optB86b-vdW gives a sheet of W2MoS3Se3 (Cm) (1 layer) (remark: doubtful) an IP of 5.71 eV.
GGA-PBEsol gives TiSnSe₄ (P2/m) a near-Fermi-level density of states (DOS, window half-width ≈ 0.2 eV) of 0.298 states/eV per atom.
PBE+D3(BJ) gives PtSSe (C2/m) an a of 11.53 Å, a b-axis lattice constant of 3.669 Å, a unit-cell parameter c of 6.349 Å and a conventional unit-cell parameter β of 122.8 degrees.
DFT-LDA predicts that PtAu (R3̄m) has a near-Fermi-level density of states (DOS, window half-width ≈ 0.2 eV) of 0.611 states/eV per atom and a Fermi velocity averaged over the Fermi surface of 6.276 10⁵ m/s.
MACE-MPA-0 (machine-learned potential) predicts that Ba2WTeO8 (I-4) has a V/N of 17.7 A^3/atom.
MACE-MPA-0+D3(BJ) (machine-learned potential) gives a neutral gallium vacancy (site 3 of 3) in Ga₃Al₃As₅Sb (P3m1) (relative to the pure elements, supercell of 36 atoms) a formation enthalpy of 3.18 eV.
GGA-PBEsol predicts that a (112̄0)-cut slab of PdAu (roughly 7 Å in thickness, a {110} face of the cubic parent, outermost palladium substituted with nickel) has a mean nearest-neighbor separation of 2.609 Å, a distance between the outermost atomic planes of 5.574 Å and a dNN between a substituted site and the rest of the film of 2.458 Å.
HSEsol gives the wurtzite ZnTe(112̄0) surface (8.7 Å thick film) a calculated bandgap energy of 2.79 eV. In experiments on ZnTe (P63mc), the optical gap is 3.13 eV (nanostructure, 1.5 nm, (11-20) face, UV-Vis absorption).
GGA-PBEsol predicts that Nb7W (Im-3m) has a near-Fermi-level density of states (DOS, window half-width ≈ 0.4 eV) of 1.183 states/eV per atom.
DFT-LDA predicts that Sn₂Pb₅GeTe₂Se₆ (Cm) (remark: doubtful: it includes the strain energy of another functional's geometry) has a mixing energy relative to SnGe₃TeSe₃ and SnPb₃TeSe₃ in the Pm structure of 26.79 meV atom⁻¹.
GGA-PBE predicts that the ordered Sn₀.₅Ge₀.₅O₂(001) surface (P2₁/c) (10.3 Å thick film) has an EA of 6.17 eV.
GGA-PBEsol predicts that Si₆C₅Sn (Pmm2) has a V/N of 12.1 A^3/atom.
GGA-PBE predicts that a neutral Zr vacancy in ZrOs2 (P63/mmc) (36-atom cell) has a near-Fermi-level density of states (DOS, window half-width ≈ 0.4 eV) of 0.943 states/eV per atom.
HSE06@PBE predicts that the PbZnSSe(101̄0) surface (P6₃mc) (3.4 Å thick film) has a calculated bandgap energy of 2.18 eV.
GGA-PBEsol predicts that the FeSb₂(001) surface (Pnnm) (4.7 Å thick film) (remark: doubtful) has a workfunction of 4.39 eV.
GGA-PBEsol predicts that the Sr₃GaN₃(0001) surface (P6₃/m) (10.7 Å thick film) has a surface energy σ of 0.56 J/m^2.
DFT-LDA gives the InSb(110) surface (4.6 Å thick film) a mean nearest-neighbor separation of 2.752 Å, a vertical distance between the film's topmost and bottommost nuclei of 2.911 Å and a shortest nearest-neighbor distance of 2.752 Å.
HSE gives ordered FeAl₀.₅Ga₀.₅F₅ (C2/m) a calculated bandgap energy of 3.94 eV.
GGA-PBEsol gives the Th₂Al(101) surface (I4/mcm) (6.7 Å thick film) a workfunction of 3.31 eV.
vdW-DF-C09 gives the Fe₂Co₂Ni(001) surface (C2/m) (16.4 Å thick film) a net magnetization of 1.87 μB per atom.
GGA-PBE gives nickel substituting for cobalt in CoSbS (P2₁3) (doped with 25% nickel) a calculated largest energy gap near the Fermi level of 0.405 eV and a calculated HOMO-LUMO gap of 0.000 eV. In experiments on undoped CoSbS (Pbca), the band gap is 0.62 eV (single crystal, 10 K, absorption edge in optical conductivity).
r2SCAN+D3(BJ) predicts that Sb4SSe2Te3 (Cm) (remark: doubtful: the gap is so narrow that the bands may be inverted) has a CBM effective mass of 0.18 m₀.
vdW-DF predicts that TiMo2NiGe8 (Pm) has a ΔEf of 0.03 eV atom⁻¹.
HSE06+D3(BJ) predicts that the baddeleyite-type HfO₂(001) surface (10.6 Å thick film) has an IP of 8.21 eV.
r²SCAN predicts that Ba₂NaAgCu₂O₄ (P1̄) has a V/N of 18.0 A^3/atom.
RPBE+D3(BJ) gives the beta-Si₃N₄(0001) surface (P6₃/m) (7.3 Å thick film) an EA of 3.96 eV. In experiments on Si3N4 (amorphous), the electron affinity is 2 eV.
r²SCAN gives a neutral sulfur-on-silicon antisite in ZrSiS (P4/nmm) (relative to the pure elements, supercell of 24 atoms) a formation enthalpy of 0.34 eV.
PET-OMat-S (machine-learned potential) gives the Fe₂Co(010) surface (Fmmm) (6.0 Å thick film) a surface energy σ of 2.40 J/m^2.
r²SCAN gives HfTiZrSe₄Te₂ (Cm) (remark: doubtful: it includes the strain energy of another functional's geometry) a mixing energy relative to Hf₂ZrSe₄Te₂ and Ti₂ZrSe₄Te₂ in the C2/m structure of 4.915 meV atom⁻¹.
MACE-MPA-0 (machine-learned potential) predicts that 2H-SnS₂ (P3̄m1) (remark: doubtful: it includes the strain energy of another functional's geometry) has a ΔEf of -0.37 eV atom⁻¹. In the lab, SnS2 (P-3m1) shows a formation enthalpy of -153.6 kJ/mol, or -0.5307 eV/atom (hexagonal, 298.15 K).
PBE+D3(BJ) predicts that a neutral H interstitial in Mg3ZnO4 (P4/mmm) (under +1.6% of biaxial strain in the (001) plane, 32-atom cell, from the pure elements) (remark: doubtful: it includes the strain energy of another functional's geometry) has a formation enthalpy of 2.80 eV.
GGA-PBEsol gives Lu₄Pt₂CoNiSb₄ (R3m) a near-Fermi-level density of states (DOS, window half-width ≈ 0.4 eV) of 0.342 states/eV per atom.